Simulation summary

r2SCAN gives FeAl6 [No. 63] a cell length a of 7.372 angstrom, a b-axis length of 6.404 angstrom, a lattice constant c of 8.667 angstrom, a theoretical density of 3.534 g/cm³, a mean distance to the closest neighbouring atom of 2.470 angstrom and a mean bond length at the Al site for 11-fold coordination of 2.740 angstrom. In the lab, it shows a = 7.437 Å (diffraction, on the paper's own axes) and a density of 3.45 g/cm³ (orthorhombic).

HSE12 predicts that the Cd3Zn3S4Se2(1 0 0) surface [No. 5] (film thickness 12.1 Å) has a computed direct band gap of 3.049 eV.

r²SCAN+SOC gives a V_Sr^{×} center in SrHf2N3 [No. 71] (periodic cell with 30 atoms) a density of states within about 0.4 eV of the Fermi energy of 0.222 states/eV per atom.

HSE06+D3 predicts that a sheet of Li2PtBr6 [No. 162] (2L) has a VBM depth below vacuum of 7.88 eV.